Simulation summary

Formula; Space group; Theory; Bulk modulus [GPa]; experiment
CoPt3; Pm-3m; r2SCAN; 243; -
ordered Ba0.5Ca0.5S; P4/mmm, no. 123; r2SCAN; 51; -
NbGe; Cmcm, no. 63; r2SCAN; 163; -
Be2MnSi; I-4m2, no. 119; r2SCAN; 151; -
IST; Immm, no. 71; r²SCAN+rVV10; 54; -
Y7ScO12; C2/c; r²SCAN+rVV10; 154; -
AlMnCu2 Heusler alloy; -; r2SCAN; 131; bulk modulus 109.9 GPa (300 K, from the elastic constants measured by Michelutti et al.)
Bi2PtSr3; Pnma, no. 62; r²SCAN+rVV10; 39; -
Au4Ba3Ge4; Immm, no. 71; r2SCAN; 61; -
TlFe2Sc6; Immm, no. 71; r2SCAN; 67; -
Al2Ba3P4; Pnma, no. 62; r2SCAN; 45; -
AlMnPd2; I4/mmm, no. 139; PBEsol; 166; -
V12MnGe3; Pmmm; r2SCAN; 179; -
GaZn2LiS4; I-42m, no. 121; r²SCAN+rVV10; 66; -
AuLaO3; Pbcm, no. 57; r2SCAN; 116; -
monazite-type yttrium orthophosphate; -; r2SCAN; 136; YPO4 (zircon, I41/amd): bulk modulus 132 GPa (ultrasound)
hafnium lead carbide MAX phase; -; r²SCAN+rVV10; 140; -
CuAl7Ti8N16; P-1; PBEsol; 271; -
ordered TiGe1.5Si0.5; Pmma, no. 51; PBEsol; 124; -
AlMo6Ge; P-4m2, no. 115; r2SCAN; 244; -
GaInSeS; P-3m1, no. 164; r²SCAN+rVV10; 32; -
La2NiO4; I4/mmm; r2SCAN; 162; -
GaZnPS; Pmm2, no. 25; r²SCAN+rVV10; 82; -
Cu4Mo5O17; P-1; r²SCAN+U; 86; -